Simulation summary

crystal & space group & case & method & remark & conduction band minimum below the vacuum level [eV] & experiment \\
\hline
AlGa3N4 (010) surface & C2/m & 7.5 Å film & HSE06 & doubtful: the step to a band edge, which was taken from another method's bands, may not hold here & 4.57 & - \\
Ga3P2Sb (010) surface & Imm2 & 12.2 Å film & PBEsol & - & 4.14 & - \\
wurtzite GaP (10-10) surface & - & 16.8 Å film & revPBE & - & 3.59 & GaP (zincblende, F-43m): electron affinity = 3.8 eV (298 K) \\
In6PN5 (10-10) surface & P31m & 5.5 Å film & HSE06 & - & 4.03 & - \\
Ga2AsP (010) surface & Cm & 17.6 Å film & PBE & - & 3.84 & - \\
monoclinic Ga2O3 (100) surface & - & 17.9 Å film & LDA & - & 5.22 & electron affinity = 4 eV (single crystal, (100) face, photoemission spectroscopy) \\
NaNO2 & Imm2 & (010) surface, 10.8 Å film & LDA & - & 4.51 & - \\
zinc-blende GaN & F-43m & (110) surface, 4.8 Å film & LDA & - & 4.76 & GaN (P63mc): electron affinity = 4.06 eV (approximate) \\
InGaAsSb & P3m1 & (11-20) surface, 6.4 Å film & PBEsol & - & 4.59 & - \\
SnCdTe2 (11-20) surface & R-3m & 8.9 Å film & optB86b-vdW & - & 4.42 & - \\
rock-salt BaSe (001) surface & Fm-3m & 9.9 Å film & TPSS & - & 2.24 & BaSe (cubic, Fm-3m): electron affinity = 0.95 eV (298 K) \\
Si2AsP & - & P_{As}^{0} defect (site 2 of 3) in a sheet, 36-atom cell & HSE03 & doubtful & 3.68 & - \\
TlScSe2 (11-20) surface & R-3m & 5.8 Å film & PBE & - & 3.60 & - \\
BiInPBr & - & nanosheet, under +2% of biaxial strain in its plane & WC & doubtful & 4.97 & - \\
cubic SnMg2 (111) surface & - & 3.9 Å film & LDA & - & 3.65 & - \\
AlInSc2N4 (11-20) surface & R-3m & 6.3 Å film & LDA & - & 3.58 & - \\
orthorhombic tridymite (SiO2) & C2221 & (110) facet, 13.2 Å film & LDA & - & 5.38 & SiO2 (amorphous): electron affinity = 0.9 eV (300 K, approximate) \\
trirutile Ta2CoO6 (001) surface & - & 4.5 Å film & PBEsol & - & 7.64 & - \\
AlGaO3 (11-20) surface & R3m & 10.8 Å film & HSE06@PBE & - & 4.12 & - \\
HgCdTe2 (11-20) surface & R3m & 6.9 Å film & PBEsol & - & 4.03 & - \\
SnS (010) surface & Pnma & 8.0 Å film & PBEsol & - & 4.06 & SnS (Pnma): electron affinity = 3.65 eV (single crystal, 300 K, XPS and IPES) \\
SnZnN2 (11-20) surface & P3m1 & 3.4 Å film & PBEsol & - & 4.64 & - \\
LaSiGeTaO8 (100) surface & I-4m2 & 10.4 Å film & r2SCAN & - & 4.10 & - \\
HgZn4S5 & R3m & (11-20) surface, 5.8 Å film & PBEsol+D3(BJ) & - & 3.67 & - \\